First-principles data

KCuNbN2 (P-4m2) (-0.8% biaxial strain in the (100) plane) was studied in PBE, where its near-Fermi-level density of states (DOS, window half-width ≈ 0.2 eV) equals 0.555 states/eV per atom, its strain energy equals 0.697 meV atom⁻¹ and its mean in-plane normal stress in the tension-positive convention equals -0.810 GPa. O3SnZn (R3m) ((0001) plane strained biaxially by -1.2%) was studied in rev-vdW-DF2 (remark: without LO-TO splitting), where its highest Γ-point phonon frequency equals 550 cm⁻¹. Within rev-vdW-DF2, Sn2Ti2SSe7 (P3m1) (+2.4% uniaxial strain along [11-20]) is found to have a strain energy of 3.553 meV atom⁻¹ and a uniaxial stress (tension positive) of 2.057 GPa. Pb2FeNbO6 (P4/mmm) (-1.6% biaxial strain in the (001) plane) was studied in PBEsol, where its magnetic moment equals 0.35 μ_B/atom. AgLiY6 (P-6m2) was studied in PBE, where its near-Fermi-level density of states (DOS, window half-width ≈ 0.2 eV) equals 1.584 states/eV per atom. Within PBE, Be5Hf (P6/mmm) (+3% shear strain between [1-100] and [0001]) is found to have a near-Fermi-level density of states (DOS, window half-width ≈ 0.2 eV) of 0.230 states/eV per atom, a strain energy of 4.622 meV atom⁻¹ and a shear component of the stress tensor of 4.843 GPa. Within r2SCAN, InP (P-6m2) (remark: doubtful: it includes the strain energy of another functional's geometry) is found to have a heat of formation of 0.10 eV per atom. Experiment gives InP (F-43m) a formation enthalpy of -0.46 eV/atom (298 K). Within PBEsol, Ga7Te10 (R32) (-2.4% uniaxial strain along [1-100]) is found to have a strain energy of 2.181 meV atom⁻¹ and a uniaxial stress (tension positive) of -0.885 GPa. O6Pb2SnTi (R3m) was studied in PBE, where its calculated lowest direct bandgap equals 2.592 eV. Within PET-MAD-S 1.6+D3(BJ) (machine-learned potential), TaNbSb2 (Imm2) is found to have a K0 of 123 GPa. Within PBEsol, CrCl2 (Pnn2) is found to have a cell volume per atom of 21.5 Å^3/atom. In the lab, CrCl2 (Pnnm) shows a volume of 23.00 Å³/atom (diffraction). AlLaNaO6Ta (F-43m) was studied in CHGNet 0.3.0 (machine-learned potential), where its VRH shear modulus G equals 77.53 GPa, its E_VRH equals 202.3 GPa, its elastic constant C11 equals 300.0 GPa, its elastic constant C12 equals 109.3 GPa, its elastic constant C44 equals 67.48 GPa and its Poisson's ratio (Hill) equals 0.305.